First-principles data

A neutral missing Zr atom in trigonal PtS3TeZr (P3m1, #156) (cell size N_atoms = 24) was studied in vdW-DF-C09, where its computed widest gap in the density of states around E_F equals 0.485 eV and its computed gap between the highest occupied and lowest unoccupied levels equals 0.000 eV. hexagonal Ca2Ga3Ru (P63/mmc, #194) was studied in DFT (PBEsol), where its formation energy from the elements equals -0.49 eV/atom. A (110) film of ScIrGa2 (about 8 Å thick (on the ordered crystal's own axes), with Mg for the outermost Sc) was studied in DFT (LDA), where its N(E) within ~0.2 eV of E_F equals 0.406 states/eV per atom. cubic PdTa3 (Pm-3n, #223) was studied in HSE12, where its N(E) within ~0.4 eV of E_F equals 0.713 states/eV per atom. Within hybrid DFT (HSE06), Co substituting for Zr in ZrS3 (P21/m) (1 in 8) (remark: doubtful) is found to have a computed widest gap in the density of states around E_F of 0.759 eV. When undoped ZrS3 (P21/m) is measured, the band gap is 1.91 eV. Within DFT (r2SCAN), Bi incorporated on the Si sublattice (site 2 of 2) in tetragonal CaIr4Si4Zr (P4/mmm, #123) (1 out of 16) is found to have a N(E) within ~0.4 eV of E_F of 0.282 states/eV per atom. Y incorporated on the Zr sublattice (site 1 of 4) in trigonal Te6Zr5 (P-3m1, #164) (1 out of 15) was studied in vdW-DF-cx (remark: doubtful: it includes the strain energy of another functional's geometry), where its substitution energy E_sub equals -0.57 eV. The (110) surface plane of cubic AlRu2W (Fm-3m, #225) (10.7 Å thin film) was studied in DFT (r2SCAN), where its mean NN distance equals 2.569 angstrom, its height difference between the highest and lowest nuclei in the film equals 9.050 angstrom and its shortest interatomic contact equals 2.477 angstrom. tetragonal AlGa9Mg2 (P4/mmm, #123) was studied in optB86b-vdW, where its N(E) within ~0.4 eV of E_F equals 0.375 states/eV per atom. Bi substituting for Ir in Nb3Ir (Pm-3n) (1 in 8) was studied in DFT (r2SCAN), where its cell parameter a equals 5.175 angstrom, its average distance from the dopant site to its 12 nearest neighbors equals 2.959 angstrom and its relative change in volume per atom equals 1.481 %. tetragonal AgCu2SbSe4 (I-42m, #121) was studied in r2SCAN+rVV10, where its N(E) within ~0.4 eV of E_F equals 0.234 states/eV per atom. A neutral Pt-on-Sn antisite (9-fold site) in BaPtSn3 (I4mm) (25-atom cell) was studied in hybrid DFT (HSE06), where its N(E) within ~0.4 eV of E_F equals 0.319 states/eV per atom. The (10-11) surface plane of trigonal As2CoO6 (P-31m, #162) (9.1 Å thin film) was studied in DFT (r2SCAN) (remark: not the ground state), where its electron affinity (EA) equals 5.20 eV. Within HSE12, the (010) surface plane of orthorhombic Co2Hf2Zn (Immm, #71) (10.3 Å thin film) is found to have a work function φ of 3.79 eV. Within hybrid DFT (HSE06), the (0001) surface of Cu3Si (P63/mmc) (4.1 Å film) (remark: doubtful) is found to have a N(E) within ~0.2 eV of E_F of 0.303 states/eV per atom. Within hybrid DFT (HSE06), cubic FeRuSnZr (P-43m, #215) is found to have a formation energy from the elements of -0.34 eV/atom. The (10-10) surface of AlTiSiN (P63mc) (4.9 Å film) was studied in hybrid DFT (HSE06) (remark: doubtful: the gap is so narrow that the bands may be crossed or inverted), where its computed lowest direct bandgap equals 0.125 eV. The (100) surface of AgCu (P4/nmm) (8.5 Å film) was studied in vdW-DF3-opt2 (remark: doubtful: it includes the strain energy of another functional's geometry), where its γ_surf equals 1.42 J m⁻². The (101) surface plane of tetragonal Ge4Pd5Pt4 (I4/m, #87) (7.4 Å thin film) was studied in DFT (PBEsol), where its computed energy gap equals 0.00 eV. O incorporated on the Se sublattice (site 3 of 3) in wurtz-stannite Cu2MgSe4Si (1 out of 16) was studied in DFT (r2SCAN), where its cell parameter a equals 7.832 angstrom, its unit cell dimension b equals 6.824 angstrom, its cell parameter along the c axis equals 6.429 angstrom, its average distance from the dopant site to its 4 nearest neighbors equals 2.246 angstrom and its relative change in volume per atom equals -2.253 %. Within DFT (PBEsol), La2AsSb (P63/mmc) is found to have an elastic stiffness c33 of 109.1 GPa, an elastic stiffness c44 of 44.56 GPa, a Poisson's ratio (Hill) of 0.282, a polycrystalline longitudinal sound velocity of 4.112 km s⁻¹, a transverse acoustic velocity v_T in polycrystalline form of 2.267 km s⁻¹ and a Debye temperature (elastic) of 238.1 K. A (100) thin film of BaBiIn3 (approximately 7 Å thick, with Ga on the outermost In sites) was studied in hybrid DFT (HSE06), where its work function φ equals 3.19 eV. Within hybrid DFT (HSE06), the (101) surface plane of tetragonal Si2Ta2W (P4/mbm, #127) (12.4 Å thin film) is found to have a work function φ of 4.05 eV. The (100) surface plane of orthorhombic NiTi (Pnma, #62) (10.2 Å thin film) was studied in DFT (PBEsol), where its N(E) within ~0.2 eV of E_F equals 1.083 states/eV per atom.